DFT results

Cd4Se3S (Pmn21); r2SCAN+rVV10; heat of formation -0.74 eV atom⁻¹
ZnVRhO4 (No. 141), disordered solid solution; r2SCAN+U; heat of formation -1.79 eV atom⁻¹
V1.25Ga0.75O3 (No. 15), disordered solid solution; r2SCAN+U; heat of formation -2.36 eV atom⁻¹
Si0.969C0.031 (No. 227), disordered solid solution; DFT (r2SCAN); heat of formation 0.04 eV atom⁻¹
Nb0.75Mo0.25Pt (No. 51), disordered solid solution; DFT (r2SCAN); heat of formation -0.62 eV atom⁻¹
Cs2SnSe2S (No. 12); r2SCAN+rVV10; heat of formation -1.13 eV atom⁻¹
MgIn2SnAs4 (No. 121); r2SCAN+rVV10; heat of formation -0.38 eV atom⁻¹
Nb3SeS3 (No. 176), disordered solid solution; DFT (r2SCAN); heat of formation -1.23 eV atom⁻¹
Sr4Ti3O10 (No. 139); DFT (r2SCAN); heat of formation -3.41 eV atom⁻¹
GaRhCl6 (C2); r2SCAN+rVV10; heat of formation -1.17 eV atom⁻¹
As2Te1.111Se1.889 (C2/m), random alloy; r2SCAN+rVV10; heat of formation -0.07 eV atom⁻¹
YTi0.5Al0.5O3 (No. 62), disordered solid solution; r2SCAN+U; heat of formation -3.64 eV atom⁻¹
Cu3Sb0.625As0.375S4 (No. 121), disordered solid solution; DFT (r2SCAN); heat of formation -0.30 eV atom⁻¹
zinc diarsenide (ZnAs2) (No. 96); DFT (r2SCAN); heat of formation -0.22 eV atom⁻¹ [measured: ZnAs2 (P21/c): formation enthalpy -73.61 kJ/mol (emf of a molten-salt cell)]
La0.5Gd1.5O3 (Ia-3), random alloy; DFT (r2SCAN); heat of formation -3.70 eV atom⁻¹
CrO(PO4) (No. 85); r2SCAN+U+rVV10; heat of formation -2.07 eV atom⁻¹
Nb3VS6 (No. 182); DFT (r2SCAN); heat of formation -1.41 eV atom⁻¹
triclinic nickel(II) metavanadate; r2SCAN+U; heat of formation -2.11 eV atom⁻¹
Tl2SrO2 (No. 166); r2SCAN+rVV10; heat of formation -1.66 eV atom⁻¹
ZnV0.75Al1.25O4 (No. 141), disordered solid solution; r2SCAN+U; heat of formation -2.73 eV atom⁻¹
ZnSe0.964O0.036 (No. 186), disordered solid solution; DFT (r2SCAN); heat of formation -0.86 eV atom⁻¹
Bi2Fe2.5Al1.5O9 (No. 55), disordered solid solution; r2SCAN+U; heat of formation -2.02 eV atom⁻¹
Hf3GeO8 (No. 121); DFT (r2SCAN); heat of formation -3.30 eV atom⁻¹
SrCa2O3 (No. 164); DFT (r2SCAN); heat of formation -3.11 eV atom⁻¹